hexagonal ordered TaAs0.5P0.5 [P-6m2], uniaxially strained by +1% along [11-20] | DFT (PBEsol) | lowest q = 0 optical phonon frequency ν_opt (minus sign if imaginary) 153.7 cm^-1
rhombohedral GaAlO3 [R32], under 7.5 GPa | DFT (PBE) (remark: without LO-TO splitting) | highest Γ-point phonon frequency 714 cm^-1
HfSnS2Se2, two-dimensional structure, in-plane ε_xx = ε_yy = +1.5% | DFT (PBE) (remark: doubtful) | electron work function 6.13 eV
4H-ZnS [P63mc], +1.6% biaxial strain in the (0001) plane | PET-OMat-S+D3(BJ) (machine-learned potential) (remark: without LO-TO splitting) | highest Γ-point phonon frequency 339 cm^-1; vs experiment: unstrained ZnS (F-43m): highest zone-centre phonon 277 cm⁻¹ (Raman scattering at room temperature)
rhombohedral ordered Sn0.25Si0.75 [R3m] | DFT (r2SCAN) (remark: doubtful: it includes the strain energy of another functional's geometry) | formation enthalpy 0.14 eV/atom
monoclinic TiMnSi2 [P2_1], uniaxially strained by -1% along [001] | DFT (PBEsol) | net spin moment 0.12 Bohr magnetons per atom
MgPb [P4/mmm], +2.4% biaxial strain in the (001) plane | DFT (PBE) (remark: without LO-TO splitting) | highest Γ-point phonon frequency 141 cm^-1
tetragonal Rb2SnBrClI4 [I4mm], constrained to the Cs2SnBrClI4 lattice | PBE0@PBE | calculated minimum vertical band gap 1.979 eV
trigonal TaTi2MoCN3 [P3m1] | SevenNet-l3i5 (machine-learned potential) | incompressibility 247 GPa
MgAlPO5 [P21/c] | DFT (PBEsol) | lowest q = 0 optical phonon frequency ν_opt (minus sign if imaginary) 81.47 cm^-1
TaAl2 [P6222], at 8 GPa | DFT (PBEsol) | calculated band-gap energy 0.00 eV
monoclinic Al2B3N5 [Cm], (001) biaxial strain, ε = -4.5% | DFT (PBE) | cell volume per atom 8.3 Å3/atom